Formula  Space group  Case  Functional  Remark  Mean atomic volume [Å³/atom]  measured
Nb$_2$HfSi$_6$  C222, #21  -  r2SCAN  -  15.0  -
Cd$_2$HgTe$_3$  I$\bar{4}$m2, #119  -  Stillinger-Weber (force field)  -  33.9  -
zirconium titanate (ZrTiO$_4$)  I$\bar{4}$m2, #119  uniaxially strained by +1.5% along [001]  CHGNet 0.3.0 (machine-learned potential)  -  13.3  -
WSeTe  P$\bar{3}$m1, #164  biaxial ε$_∥$ = +2%, (0001) plane  LDA  -  22.4  -
K2NiF4-type barium orthoplumbate  -  -  PBE  -  18.3  volume = 17.53 Å³/atom (diffraction)
HfZr$_4$CN$_4$  R$\bar{3}$m, #166  -  PET-OMAD-S (machine-learned potential)  -  11.9  -
GeAs$_2$S$_2$Te$_2$  Imm2, #44  -  PBE  -  25.6  -
wurtzite zinc telluride  P6$_3$mc, #186  -  PBE  -  29.5  volume = 27.59 Å³/atom (diffraction)
RuPtCu2Al8  C222  -  MACE-MPA-0 (machine-learned potential)  -  15.4  -
RbAlO2  Pna21  -1% biaxial strain in the (001) plane  SevenNet-l3i5+D3(BJ) (machine-learned potential)  doubtful  15.3  unstrained RbAlO2 (Fd-3m): volume = 15.47 Å³/atom (diffraction)
Mg$_4$CuO$_5$  I4/mmm, #139  biaxial ε$_∥$ = +1%, (001) plane  PET-OMat-S (machine-learned potential)  -  9.7  -
dimanganese antimonide (Mn$_2$Sb)  P$\bar{6}$2m, #189  -  PBE  -  16.3  Mn2Sb (P4/nmm): volume = 18.17 Å³/atom (diffraction)
Rb$_2$KVF$_6$  Fm$\bar{3}$m, #225  -  PBEsol  -  17.3  volume = 17.36 Å³/atom (diffraction)
WNbVSi$_6$  P2, #3  -  SevenNet-l3i5 (machine-learned potential)  -  13.8  -
KLiTaNbO$_6$  R3, #146  -  r2SCAN  -  12.4  -
BaScIr$_6$Si$_4$  P6/mmm, #191  at 12 GPa  PET-OMat-S (machine-learned potential)  -  16.0  -
CaCd$_2$  P6/mmm, #191  -  r2SCAN  -  25.9  -
Al5P2As2Sb  R3m  -  PBE  -  23.6  -
Al$_2$PBi  P3m1, #156  biaxial ε$_∥$ = +0.8%, (11$\bar{2}$0) plane  SevenNet-0 (machine-learned potential)  -  26.3  -
WMoSSe3  P3m1  -  LDA  -  18.8  -
PbCdSeTe  Amm2, #38  -  PBE  -  31.1  -
BaNiTl4  Pmma  -  PBE  -  28.2  -
Mg3S2Se  I-4m2  -  PBE+D3(BJ)  -  24.0  -
TaW$_4$  C2/m, #12  -  PET-OMat-S (machine-learned potential)  -  16.5  -
W$_2$GeSi$_3$  Cmmm, #65  at 7.5 GPa  PBEsol  -  13.3  -
Pb$_3$SnSe$_4$  Cmmm, #65  -  GFN1-xTB (tight binding)  -  24.9  -
PdNiAuZn  P4$_2$/mmc, #131  -  PET-OMat-S (machine-learned potential)  doubtful: the cells may differ in a second way, such as a distortion that only some of them made, so their differences needn't come from the stated change  14.4  -
AlB$_3$N$_2$P$_2$  Pmm2, #25  -  optB88-vdW  -  13.5  -
GeScSbSe4  I-4m2  +1.2% uniaxial strain along [001]  PET-OMat-S (machine-learned potential)  -  25.5  -
calcite-type chromium borate  -  -  PBEsol  -  8.5  volume = 8.59 Å³/atom (diffraction)
Hf$_3$Ge$_3$Si$_6$N$_{16}$  P1, #1  -  PBEsol  -  12.3  -
sodium tantalate (NaTaO$_3$)  Pnma, #62  -  MACE-MPA-0 (machine-learned potential)  doubtful  13.5  volume = 11.74 Å³/atom (diffraction)